DFT results

We ran r²SCAN+rVV10 on Bi2Sr2Se5 (P-3m1) and found that its bulk modulus K is 38 GPa. We ran r²SCAN+U on scheelite-type WBaO4 (I41/a) and found that its bulk modulus K is 63 GPa. In experiments on WBaO4 (I41/a), the bulk modulus is 57 GPa (scheelite, powder x-ray diffraction under pressure). We ran DFT-r2SCAN on CsB6 (Pm-3m) and found that its bulk modulus K is 134 GPa. We ran DFT-r2SCAN on Bi2MnTi4 (I4/mcm) and found that its bulk modulus K is 82 GPa. When ZnNi4O8 (R-3m) is calculated with r²SCAN+U, the bulk modulus K is 126 GPa. We ran DFT-r2SCAN on CaNi3Ga2 (P63/mmc) and found that its bulk modulus K is 89 GPa. We ran DFT-r2SCAN on ilmenite CdSnO3 (R-3) and found that its bulk modulus K is 152 GPa. As measured, CdSnO3 (phase not stated) has a bulk modulus of 185 GPa. When AlGaCdS4 (I-4) is calculated with r²SCAN+rVV10, the bulk modulus K is 46 GPa. When Ba3Sb2O8 (R-3m) is calculated with DFT-r2SCAN, the bulk modulus K is 73 GPa. We ran r²SCAN+U on VCrO4 (Cmmm) and found that its bulk modulus K is 237 GPa. Experiment gives VCrO4 (orthorhombic VCrO4-type (phase III), Cmcm) a bulk modulus of 63 GPa (300 K, high-pressure powder XRD). When LaCaLiH6 (P3) is calculated with DFT-r2SCAN, the bulk modulus K is 32 GPa. When NbCuO3F (P-1) is calculated with r²SCAN+U, the bulk modulus K is 94 GPa. When Co2Lu2Cl (P63/mmc) is calculated with DFT-PBEsol, the bulk modulus K is 59 GPa. We ran DFT-r2SCAN on Ni4La2GeP3 (P4mm) and found that its bulk modulus K is 107 GPa. When Hf3SnO8 (P2) is calculated with DFT-r2SCAN, the bulk modulus K is 191 GPa. We ran DFT-r2SCAN on Co15La2Li2 (R-3m) and found that its bulk modulus K is 124 GPa.